DFT results

wurtzite CdS (space group P63mc), -1.5% uniaxial strain along [1-100], other dimensions held by r²SCAN → mean nearest-neighbour distance 2.533 Å, minimum first-shell distance around S 2.533 Å, largest S–ligand distance in the first coordination shell 2.540 Å
RbIBr2 (space group P63/mmc) by PBEsol → mean clamped-ion dielectric constant 2.835, static refractive index n(0) averaged over directions 1.684, Δn (n<sub>e</sub> − n<sub>o</sub>) 0.594
Sr<sub>2</sub>GeI<sub>6</sub> (space group R-3m) by rVV10 → C<sub>13</sub> 10.46 GPa, C<sub>33</sub> 22.82 GPa, C<sub>44</sub> 6.86 GPa, ν<sub>H</sub> 0.292
BaAl<sub>2</sub>O<sub>4</sub> (space group Ama2), under biaxial strain of +2% in the (001) plane, other dimensions fixed by r²SCAN → lowest zone-centre optic mode frequency (negative when imaginary) 30.92 cm-1, mean clamped-ion dielectric constant 2.843, static refractive index n(0) averaged over directions 1.686; vs measured: unstrained BaAl2O4 (P63): refractive index 1.683 (at 589 nm)
B1 ZnSe by LDA (remark: without LO-TO splitting) → highest phonon wavenumber at q = 0 (without LO–TO splitting) 90 cm-1; vs measured: ZnSe (zinc blende, F-43m): highest zone-centre phonon 205 cm⁻¹ (powder, 300 K, Raman scattering)
Ta<sub>3</sub>VNb<sub>2</sub>Ru<sub>2</sub> (space group Fmmm) by PET-OMAD-S (machine-learned potential) → transverse wave speed c<sub>T</sub> in a polycrystalline solid 2.499 km/s, θ<sub>D</sub> from elastic constants 332.1 K
Ta<sub>3</sub>CN<sub>2</sub> (space group P-62m) by PBEsol → c-axis resistivity–mean free path product 22.14 10⁻¹⁶ Ω m²
MgCaSe<sub>2</sub> (space group R3m) by r²SCAN (remark: doubtful) → hole effective mass m<sub>h</sub>* harmonically averaged over directions 1.395 m0
ordered MgSe<sub>0.25</sub>Te<sub>0.75</sub> (space group I-42m), (001) plane strained biaxially by -0.8% by evGW@r2SCAN → computed E<sub>g</sub> (direct) 4.032 eV
ordered LiIn<sub>0.5</sub>Ga<sub>0.5</sub>O<sub>2</sub> (space group I-4), at 3 GPa by r²SCAN → computed E<sub>g</sub> (direct) 2.900 eV
TiCu<sub>5</sub> (space group Cmmm) by LDA → N(E) within ~0.2 eV of E<sub>F</sub> 0.774 states/eV per atom
AcCuTeO6 (space group P312) by PBEsol+SOC → largest on-site spin moment 0.886 μB, maximum on-site orbital magnetic moment (absolute value) 0.080 μB
ZrTaSi<sub>2</sub>Te<sub>2</sub> (space group Imma) by HSE06+D3(BJ) → computed band gap 0.00 eV
Tl2HSBr (space group P4mm) by PBEsol → hole effective mass m<sub>h</sub>* harmonically averaged over directions 0.291 m0
Al3NP2 (space group P-4m2), +3% uniaxial strain along [001] by HSE06 → computed band gap 0.95 eV
WGe<sub>2</sub> (space group I4/mmm), (001) plane strained biaxially by -1% by PBEsol (remark: without LO-TO splitting) → highest phonon wavenumber at q = 0 (without LO–TO splitting) 269 cm-1